Simulation summary

PBEsol gives ZrSi₂O₆ (C222) a volume of 17.2 Å^3/atom.

PET-OMat-S (machine-learned potential) gives niobium monophosphide (NbP) (I4₁md) a volume of 16.2 Å^3/atom.

GFN1-xTB (tight binding) predicts that MoW₃S₄Se₄ (Pmm2) (biaxially strained by +2% in the (010) plane) has a volume of 18.6 Å^3/atom.

In experiments on BaTiO3 (Amm2), the volume is 12.87 Å³/atom (diffraction). PBEsol gives BaTiO3 (Amm2) a volume of 12.8 Å^3/atom.

In experiments on ZrOS (P213), the volume is 15.40 Å³/atom (diffraction). PBE predicts that ZrOS (P213) has a volume of 15.8 Å^3/atom.

r2SCAN gives Ru₄AlTaTi₂ (P4/mmm) a volume of 14.5 Å^3/atom.

Measurements on unstrained ScAlO3 (Pnma) find a volume of 9.30 Å³/atom (283 K, diffraction). rigid-ion Morse (force field) predicts that scandium orthoaluminate perovskite (Pnma) (+1.5% strain applied along the [001] axis) has a volume of 9.6 Å^3/atom.

Measurements on ScN (Fm-3m) find a volume of 11.46 Å³/atom (diffraction). PW91 gives rock-salt scandium mononitride (Fm3̄m) a volume of 11.4 Å^3/atom.

PET-OMat-S (machine-learned potential) gives WSnO₅ (Pm) (biaxially strained by -0.5% in the (001) plane) a volume of 14.1 Å^3/atom.

PET-OMAD-S (machine-learned potential) gives VMgNaO₄ (Cmcm) a volume of 11.9 Å^3/atom.

PBE predicts that Ni₂NbSc (Pm) (-1.5% strain applied along the [001] axis) has a volume of 15.3 Å^3/atom.

PET-OMat-S (machine-learned potential) gives Zn₅CdO₆ (P3m1) (at 12 gigapascals) a volume of 12.0 Å^3/atom.

TPSS gives Al₂InP₂As (P3m1) a volume of 23.3 Å^3/atom.

PBE+U predicts that VPtCa₃O₆ (R3̄c) has a volume of 12.7 Å^3/atom.

PET-OMAD-S (machine-learned potential) gives SnCu₆Sb (Pmm2) a volume of 14.0 Å^3/atom.

r2SCAN gives AlBNSb (Cm) a volume of 15.8 Å^3/atom.